ZrNbMoS5 (#143) by r2SCAN+rVV10 → mean atomic volume 19 A^3/atom
NbMnGe (#189) by GGA-PBEsol → mean atomic volume 14 A^3/atom [lab value: volume = 14.94 Å³/atom (diffraction)]
BaCu4O5 (P4/m) by r²SCAN → mean atomic volume 15 A^3/atom
Mg3HfO5 (#31) by r²SCAN → mean atomic volume 11 A^3/atom
Cu9Ge7Mo4Te20 (P-1), no spin by r2SCAN+rVV10 → mean atomic volume 26 A^3/atom
Ni7B (#63) by r²SCAN → mean atomic volume 10 A^3/atom
LiSr2FeN2 (P42/mnm) by r²SCAN → mean atomic volume 18 A^3/atom
Cr2InSi (#1) by r²SCAN → mean atomic volume 16 A^3/atom
MnSi (Cmcm) by r²SCAN → mean atomic volume 12 A^3/atom [lab value: MnSi (P213): volume = 11.84 Å³/atom (diffraction)]
Cs3FeI3Br2F (#7) by r2SCAN+U → mean atomic volume 40 A^3/atom
Ir2MnSn (#65) by r²SCAN → mean atomic volume 16 A^3/atom
Heusler Co2ZrAl by r²SCAN → mean atomic volume 14 A^3/atom
NiFe2SiO6 (C2/m) by r2SCAN+U → mean atomic volume 10 A^3/atom
La2BiS5 (P-1) by r2SCAN+rVV10 → mean atomic volume 25 A^3/atom
β-TeO3 by SCAN → mean atomic volume 11 A^3/atom [lab value: volume = 11.35 Å³/atom (diffraction)]
TlBaF5 (#15) by r2SCAN+rVV10 → mean atomic volume 15 A^3/atom